| formula | symmetry | case | theory | remark | result | lab value |
|---|---|---|---|---|---|---|
| Ba₂CoNiTe₄ | P4mm, tetragonal | - | DFT-PBE | - | near-Fermi-level density of states (DOS, window half-width ≈ 0.2 eV) 0.682 states/eV per atom; spin polarisation near the Fermi level -9.14 %; highest spin magnetic moment among all atomic sites 0.440 μB | - |
| LiLaPbP₂ | Pmmm, orthorhombic | - | DFT-PBE | - | lattice parameter along the a axis 4.085 angstrom; unit-cell edge length b 4.176 angstrom; c lattice constant 6.509 angstrom; crystal density 6.206 g/cm3; average nearest-neighbor distance 2.709 angstrom; minimum first-shell distance around Pb 2.921 angstrom | - |
| SrRuO₃ | Imma, orthorhombic | at 5 GPa | r2SCAN+rVV10 | - | magnetic moment per atom 0.4 μ_B/atom | SrRuO3 (orthorhombic perovskite, Pnma) at ambient pressure: saturation moment per atom = 0.32 μB (single crystal, magnetization) |
| wurtzite InN | P63mc | - | PET-MAD-S 1.6 (machine-learned potential) | - | single-crystal elastic constant C44 48.53 GPa; Hill-averaged Poisson ratio 0.327; Vickers hardness H_V from an empirical formula 8.238 GPa; longitudinal sound velocity v_l (polycrystalline) 5.551 km/s; transverse wave speed c_T in a polycrystalline solid 2.816 km/s; Debye temperature from elastic constants 376.5 K | Vickers hardness = 11.2 GPa, Debye temperature = 660 K (calorimetric, fit over narrow temperature range, heat capacity Debye fit); InN (P63mc): C44 = 55 GPa (film, grazing-incidence inelastic x-ray scattering) |
| NiSi | Pmmn, orthorhombic | - | DFT (LDA) | - | atomic volume 11 A^3/atom | NiSi (Pnma): volume = 12.09 Å³/atom (diffraction) |
| AgPAsI | Pmm2, orthorhombic | - | DFT-PBEsol | - | near-Fermi-level density of states (DOS, window half-width ≈ 0.4 eV) 0.331 states/eV per atom | - |
| A15 Nb₃Si | Pm-3n, cubic | - | PET-OMat-S (machine-learned potential) | - | atomic volume 17 A^3/atom | Nb3Si (Pm-3m): volume = 18.79 Å³/atom (diffraction) |
| CdF2 | - | sheet, +3.2% uniaxial strain along a shortest lattice vector | DFT-r2SCAN | - | electron affinity 4.5 eV | - |
| OsGe | P2₁3, cubic | - | DFT-PBEsol | without LO-TO splitting | ω_max(Γ) 312 cm-1 | - |
| In₅Al₂PAs₆ | Imm2, orthorhombic | - | LAK | doubtful: it includes the strain energy of another functional's geometry | ΔH_f -0.5 eV atom⁻¹ | - |
| NaBa₂LaTi₄O₁₂ | P4/mmm, tetragonal | - | DFT-r2SCAN | doubtful: it includes the strain energy of another functional's geometry | ΔH_f -3.4 eV atom⁻¹ | - |
| ZrO₂ | Pca2₁, orthorhombic | - | DFT-PBEsol | - | ΔH_f -3.5 eV atom⁻¹ | ZrO2 (phase not stated): formation enthalpy = -1090 kJ/mol (298 K) |
| ordered Si₂.₅Ge₀.₅C₂ | Imm2, orthorhombic | - | DFT-PBEsol | - | near-Fermi-level density of states (DOS, window half-width ≈ 0.2 eV) 0.092 states/eV per atom | - |
| Al2PAs | P-4m2 | - | HSE06@PBE | - | calculated direct band gap 2.173 eV | - |
| Ru₆Rh₇Co | P3m1, trigonal | biaxially strained by +2% in the (0001) plane, cell otherwise fixed | DFT-PBE | - | near-Fermi-level density of states (DOS, window half-width ≈ 0.4 eV) 1.292 states/eV per atom; spin polarisation near the Fermi level -1.53 %; highest spin magnetic moment among all atomic sites 1.608 μB; mean in-plane stress σ_∥ (positive = tensile) 11.41 GPa | - |
| RuCo₂NiSi₈ | Pmmm, orthorhombic | shear strain of +1.2% between the [010] and [100] directions | DFT-r2SCAN | - | near-Fermi-level density of states (DOS, window half-width ≈ 0.4 eV) 0.310 states/eV per atom | - |
| MgGeO₃ | I4/mcm, tetragonal | - | SevenNet-l3i5 (machine-learned potential) | - | atomic volume 10 A^3/atom | MgGeO3 (C2/c): volume = 10.88 Å³/atom (293 K, diffraction) |
| BaPbZr₂O₆ | Pmm2, orthorhombic | - | LAK | doubtful | directional harmonic mean hole mass ⟨1/m_h*⟩⁻¹ 1.742 m₀ | - |
| Cr₂FeRuN | P4/mmm, tetragonal | - | DFT-PBEsol | - | near-Fermi-level density of states (DOS, window half-width ≈ 0.2 eV) 1.191 states/eV per atom; Voigt–Reuss–Hill shear modulus 181.3 GPa; modulus of elasticity (Hill average) 456.8 GPa; single-crystal elastic constant C11 617.1 GPa; single-crystal elastic constant C12 163.5 GPa; single-crystal elastic constant C13 167.6 GPa | - |
| rocksalt BaTe | - | - | DFT-r2SCAN | - | bulk modulus B_0 31 GPa | bulk modulus = 35.8 GPa |
| Zr₈Mo₄CN₃ | P-3m1, trigonal | at 8 GPa | DFT-PBEsol | - | near-Fermi-level density of states (DOS, window half-width ≈ 0.4 eV) 0.895 states/eV per atom | - |
| Na₂KTe₃ | P-62m, hexagonal | - | DFT-PBE | - | ΔH_f -0.7 eV atom⁻¹ | - |
| In₂Ga₅N₂Sb₅ | Cm, monoclinic | - | PET-OMAD-S (machine-learned potential) | doubtful: it relaxed to a cell whose proportions differ from the given one's by over 8% | lowest zone-center optical phonon frequency (negative if imaginary) 18.13 cm-1 | - |
| Co2Au3In3 | P3m1 | +3% uniaxial strain along [0001] | rVV10 | - | magnetic moment per atom 0.4 μ_B/atom | - |
| cubic CsPbBr₃ | - | - | DFT-PBEsol | - | atomic volume 40 A^3/atom | volume = 40.45 Å³/atom (diffraction) |
| CuAl₂O₄ | Fd-3m, cubic | at the lattice parameters of CuGa₂O₄ | DFT-PBEsol | - | bulk modulus B_0 131 GPa | - |
| t-HfO₂ | - | - | DFT-r2SCAN | - | Voigt–Reuss–Hill shear modulus 64.42 GPa; modulus of elasticity (Hill average) 174.8 GPa; single-crystal elastic constant C11 396.1 GPa; single-crystal elastic constant C12 247.2 GPa; single-crystal elastic constant C13 71.87 GPa | HfO2 (P21/c): shear modulus = 109.2 GPa (powder, sonic resonance at room temperature); HfO2 (monoclinic, P21/c): Young's modulus = 240 GPa (298 K) |
| Si6GeC5 | P31m | -1% biaxial strain in the (0001) plane | DFT (LDA) | - | calculated band gap 1.4 eV | - |
| TaSiCSn | Pmm2, orthorhombic | at 20 GPa | DFT-PBE | - | atomic volume 15 A^3/atom | - |
| VN | P6₃mc, hexagonal | at 8 GPa | r2SCAN+SOC | - | near-Fermi-level density of states (DOS, window half-width ≈ 0.2 eV) 0.433 states/eV per atom; Fermi-surface average of v_F 2.405 10⁵ m/s | - |
| ordered Sr₀.₅Ba₀.₅ZrO₃ | P4/mmm, tetragonal | - | CHGNet 0.3.0 (machine-learned potential) | without LO-TO splitting | ω_max(Γ) 722 cm-1 | - |
| ordered Mg₀.₅Zn₀.₅WO₄ | P2, monoclinic | (001) biaxial strain, ε = +2% | DFT-PBE | - | atomic volume 12 A^3/atom | - |